First-principles data

| Formula | Symmetry | Case | Method | Remark | Result | experimental value |
|---|---|---|---|---|---|---|
| triclinic InBr2Cl | P1 | - | LDA | - | enthalpy of formation -1.26 eV atom⁻¹ | - |
| rhombohedral Zr4Cr | R-3m | - | PBEsol | without LO-TO splitting | highest Γ-point phonon frequency 199 cm^-1 | - |
| tetragonal Pb4MgS3Se2 | I4mm | - | LDA | - | computed direct gap Eg,dir 0.687 eV | - |
| MgTa2O6 | P42/mnm | +1.5% biaxial strain in the (001) plane | r2SCAN | - | mean electronic dielectric constant ε∞ 4.665; static refractive index n(0) averaged over directions 2.160; signed birefringence (nε − nω) 0.089 | unstrained MgTa2O6 (P42/mnm): refractive index = 2.18 (along c, direct focusing in a polarizing microscope) |
| orthorhombic CaO3 | Aea2 | (001) in-plane biaxial strain of +0.5% | PBEsol | - | mean atomic volume 12.0 Å³ per atom | - |
| V2TaSn | Cmcm | -1.5% biaxial strain in the (001) plane | PBEsol | - | computed bandgap energy 0.00 eV | - |
| tetragonal InAl4P3As2 | I-4m2 | - | r2SCAN+SOC | - | enthalpy of formation -0.63 eV atom⁻¹ | - |
| MoPt2-type WPt2 | - | - | PBEsol | - | wavenumber of the lowest-lying optical phonon at the Brillouin zone centre (negative if imaginary) 111.8 cm^-1 | - |
| tetragonal ScTaTi2P2 | I4mm | - | optB88-vdW | - | mean atomic volume 15.7 Å³ per atom | - |
| SrCa3Te2S2 | Cmmm | - | HSE06 | - | computed bandgap energy 2.73 eV | - |
| cubic VFeCoSi | F-43m | in the VFeCoGa lattice | PBEsol+DMFT | - | largest local d moment surviving at long times in the paramagnet 0.741 Bohr magnetons; largest equal-time local magnetic moment of any d shell 1.806 Bohr magnetons | - |
| orthorhombic Ta2AuAl | Cmm2 | - | optB88-vdW | - | computed bandgap energy 0.00 eV | - |
| LaLuCu2O2S2 | P4mm | - | PBEsol+U | - | θD from the mean sound velocity 259.9 K | - |
| rhombohedral BaIr2Ru | R3m | in the BaIr2Ni lattice | WC | - | electronic DOS in a window of about ±0.2 eV centered on the Fermi energy 1.224 states/eV per atom; Fermi velocity averaged over the Fermi surface 2.507 10⁵ m/s | - |
| rhombohedral Sc2SiGeTe6 | R3 | - | LDA | - | computed bandgap energy 0.39 eV | - |
| Sc2YAlN4 | P3m1 | - | TASK | - | hole effective mass (harmonic mean over directions) 0.734 m₀ | - |